First-principles data

[DFT-HSE06] E-type gadolinium pyrosilicate (Pnma): computed minimum direct energy gap = 6.87 eV, computed band-gap energy (incl. SOC) = 6.74 eV
[DFT-HSE06] Bi2WO6 (bismuth tungstate) (C2/m): computed minimum direct energy gap = 3.50 eV, computed band-gap energy (incl. SOC) = 3.05 eV, mass density = 9.32 g/cm³, energy relative to competing phases = 24 meV/atom; vs observed: Bi2WO6 (Pca21): density = 9.5 g/cm³
[DFT-HSE06] Rb2CrO4 (rubidium chromate) (Pnma): computed minimum direct energy gap = 4.60 eV
[DFT-HSE06] sulvanite copper niobium selenide: computed minimum direct energy gap = 2.79 eV, computed band-gap energy (incl. SOC) = 2.23 eV, mass density = 5.26 g/cm³, energy relative to competing phases = -132 meV/atom; vs observed: smallest direct gap = 2.45 eV (powder, optical absorption), band gap = 2.14 eV (powder, optical absorption)
[DFT-HSE06] LaMoO4 (C2/c): computed minimum direct energy gap = 1.43 eV
[DFT-HSE06] BaSO4 (Pnma): computed minimum direct energy gap = 8.17 eV
[r²SCAN+U] BaMn2O4 (Pbcm): computed minimum direct energy gap = 2.60 eV
[DFT-HSE06] Se4SrY2 (Pnma): computed minimum direct energy gap = 2.22 eV